DFT results

With MS2, we obtain for CaNi₂Si₂ in I4/mmm, #139 (remark: doubtful: it includes the strain energy of another functional's geometry) a formation energy from the elements of -0.49 eV atom⁻¹.
Calculations on OsS2 in P42/mnm with MACE-MPA-0 (machine-learned potential) yield a formation energy from the elements of -0.13 eV atom⁻¹. Measurements on OsS2 (Pa-3) find a formation enthalpy of -35 kcal/mol (298 K).
With PET-OMAD-S (machine-learned potential), we obtain for Sc₄SeN₃ in Pm3̄m, #221 a formation energy from the elements of -1.57 eV atom⁻¹.
With DFT-r2SCAN, we obtain for HfTi₂N₃ in I4/mmm, #139 a formation energy from the elements of -1.91 eV atom⁻¹.
With DFT-PBEsol, we obtain for LiGaAl in P6₃/mmc, #194 a formation energy from the elements of -0.16 eV atom⁻¹.
With DFT-PBEsol, we obtain for Lu₂VPO₈ in I4̄m2, #119 a formation energy from the elements of -3.08 eV atom⁻¹.
With DFT-PBEsol, we obtain for Heusler TiCu₂In a formation energy from the elements of -0.15 eV atom⁻¹.
Calculations on Nb₃ZrN₄ in P6̄m2, #187 with SevenNet-0 (machine-learned potential) yield a formation energy from the elements of -1.18 eV atom⁻¹.
Calculations on B₂NP in Amm2, #38 with DFT (LDA) yield a formation energy from the elements of -0.46 eV atom⁻¹.
Calculations on KAg3Cl4 in Pm-3m with DFT-r2SCAN (remark: doubtful: it includes the strain energy of another functional's geometry) yield a formation energy from the elements of -0.95 eV atom⁻¹.
Calculations on CaSr₂Bi₂ in P3̄m1, #164 with DFT (LDA) yield a formation energy from the elements of -0.96 eV atom⁻¹.
Calculations on MgCdSe2 in P3m1 with PET-MAD-S 1.6+D3(BJ) (machine-learned potential) yield a formation energy from the elements of -1.10 eV atom⁻¹.
With DFT (LDA), we obtain for ordered Sc₀.₅In₀.₅N in I4̄2d, #122 a formation energy from the elements of -1.07 eV atom⁻¹.
Calculations on WMoCSi in Pmm2, #25 with revTPSS (remark: doubtful: it includes the strain energy of another functional's geometry) yield a formation energy from the elements of -0.02 eV atom⁻¹.
With DFT-PBE, we obtain for B11 ZrAg a formation energy from the elements of -0.13 eV atom⁻¹.
With PET-MAD-S 1.6 (machine-learned potential), we obtain for CSi3 in R3m a formation energy from the elements of 0.27 eV atom⁻¹.
Calculations on W₂MoC₃ in P6̄m2, #187 with DFT-r2SCAN yield a formation energy from the elements of -0.23 eV atom⁻¹.
With RPBE, we obtain for NiTi₂ in P3̄m1, #164 a formation energy from the elements of -0.09 eV atom⁻¹. In the lab, NiTi2 (Fd-3m) shows a formation enthalpy of -75.8 kJ/mol, or -0.262 eV per atom (give or take 0.018, by solution calorimetry).
Calculations on TaWSi₄ in Cmmm, #65 with DFT-PBE (remark: doubtful: it includes the strain energy of another functional's geometry) yield a formation energy from the elements of -0.39 eV atom⁻¹.
With SevenNet-0 (machine-learned potential), we obtain for Li₃Zn₂ in R3̄m, #166 a formation energy from the elements of -0.17 eV atom⁻¹.
With LAK, we obtain for mercury(II) sulfide in P6₃/mmc, #194 (remark: doubtful: it includes the strain energy of another functional's geometry) a formation energy from the elements of 0.26 eV atom⁻¹. Measurements on HgS (α (cinnabar), P3121) find a formation enthalpy of -58.2 kJ/mol (298 K).
Calculations on TiNb₂Ru₃ in P4/mmm, #123 with PET-OMAD-S (machine-learned potential) yield a formation energy from the elements of -0.37 eV atom⁻¹.
With DFT-r2SCAN, we obtain for antiperovskite Ti₃InC in Pm3̄m, #221 a formation energy from the elements of -0.68 eV atom⁻¹.
With MACE-MPA-0 (machine-learned potential), we obtain for zinc metasilicate in R3̄c, #167 a formation energy from the elements of -2.05 eV atom⁻¹. In experiments on ZnSiO3 (phase not stated), the formation enthalpy is -1260 kJ/mol, or -2.612 eV/atom (298 K).
Calculations on ordered Ta₀.₅Nb₀.₅C in P4/mmm, #123 with DFT-PBEsol yield a formation energy from the elements of -0.66 eV atom⁻¹.
Calculations on HfSiC2 in P3m1 with DFT-PBEsol yield a formation energy from the elements of -0.06 eV atom⁻¹.
Calculations on ordered In₀.₅Ga₀.₅N in R3m, #160 with DFT (LDA) yield a formation energy from the elements of -0.42 eV atom⁻¹.
With SevenNet-l3i5 (machine-learned potential), we obtain for K2MgF4 in I4/mmm a formation energy from the elements of -3.18 eV atom⁻¹.
Calculations on Mg₃PbS₄ in Pm3̄m, #221 with DFT-PBEsol yield a formation energy from the elements of -1.11 eV atom⁻¹.
With PET-OMAD-S (machine-learned potential), we obtain for SrLa₃ in Pm3̄m, #221 a formation energy from the elements of 0.15 eV atom⁻¹.
With MS2, we obtain for MoAg2 in Immm (remark: doubtful: it includes the strain energy of another functional's geometry) a formation energy from the elements of 0.62 eV atom⁻¹.
With optB88-vdW, we obtain for BaAlSi in P-6m2 a formation energy from the elements of -0.54 eV atom⁻¹.